DFT results

Formula	Symmetry	Case	Functional	Remark	Calculated band gap [eV]	lab value
MgGa2Se4	I-42m	-	HLE16	-	2.00	MgGa2Se4 (defect chalcopyrite-like, tetragonal, I-4): band gap = 2.96 eV (powder, 300 K, UV-Vis-NIR diffuse reflectance)
ordered Cd0.25Hg0.25Zn0.5Te	Cm, #8	+2% [100] uniaxial strain, lateral dimensions fixed	DD-RSH-CAM	-	1.33	-
InTa3	P63/mmc, #194	-	HSE03	-	0.00	-
anatase-type ZrO2	I41/amd	-	DD-r2SCANH	-	6.66	ZrO2 (P21/c): band gap = 5.3 eV
KSnH	Ama2	-3% biaxial strain in the (001) plane	MN15-L	doubtful: the cells may differ in a second way, such as a distortion that only some of them made, so their differences needn't come from the stated change	0.75	-
VNi2Si2	I4/mmm	-	HSE06 hybrid DFT	-	0.00	-
InAl4P4Sb	R3m	-1.5% uniaxial strain along [11-20]	M08-HX	-	2.65	-
AgKRb4Te2H2	I4/mmm, #139	-	r2SCAN+rVV10	-	1.12	-